Calculated properties

rVV10 predicts that monoclinic C13H9BrN2O2Te (No. 14) has a calculated min. direct gap of 1.281 eV. HSE06 predicts that Cu2CdSiS4 (Pmn21) has a calculated min. direct gap of 2.370 eV. In experiments on Cu2CdSiS4 (Pmn21), the band gap is 2.52 eV (powder, UV/Vis/NIR diffuse reflectance). DD-r2SCANH gives monoclinic C10H4F3NO2S (No. 14) a calculated min. direct gap of 5.501 eV. HSEsol predicts that monoclinic Ca3MgMo4O16 (No. 5) (shear strain of +1.5% between the [001] and [010] directions) has a calculated min. direct gap of 4.213 eV. HSE06 predicts that BaCuAs (I41md) has a calculated min. direct gap of 0.728 eV. HSE06+D3(BJ) predicts that triclinic C4H4GaI3N2 (No. 2) (-0.8% biaxial strain parallel to (001)) has a calculated min. direct gap of 3.326 eV. TASK gives tetragonal Ba2Al2O5 (No. 123) a calculated min. direct gap of 2.520 eV. HSE06 gives rhombohedral Ga5Al3Sb8 (No. 160) a calculated min. direct gap of 1.019 eV. HSE06 gives cubic CuBC4N4 (No. 215) a calculated min. direct gap of 4.943 eV. DSH gives rhombohedral KNbO3 (R3m) (+1.5% shear strain between [11-20] and [1-100]) a calculated min. direct gap of 5.943 eV. HSE06+D3(BJ) predicts that triclinic C6H8Al2O4 (No. 2) (under uniaxial strain of -1% in the [001] direction) has a calculated min. direct gap of 4.421 eV. HSE06 gives monoclinic SrC2 (No. 12) a calculated min. direct gap of 4.005 eV. HSE06 predicts that cubic GeS2 (No. 227) has a calculated min. direct gap of 1.431 eV. HISS+SOC predicts that rhombohedral CIN (No. 160) has a calculated min. direct gap of 6.159 eV. GW (G0W0@HSE06) gives Pb2Ga2O5 (Immm) (on the lattice of Pb2Al2O5) a calculated min. direct gap of 3.914 eV. HSE06 predicts that antifluorite Mg2Ge has a calculated min. direct gap of 1.721 eV. As measured, it has a smallest direct gap of 1.64 eV (antifluorite, E0 transition at k = 0, tentative assignment, electroreflectance).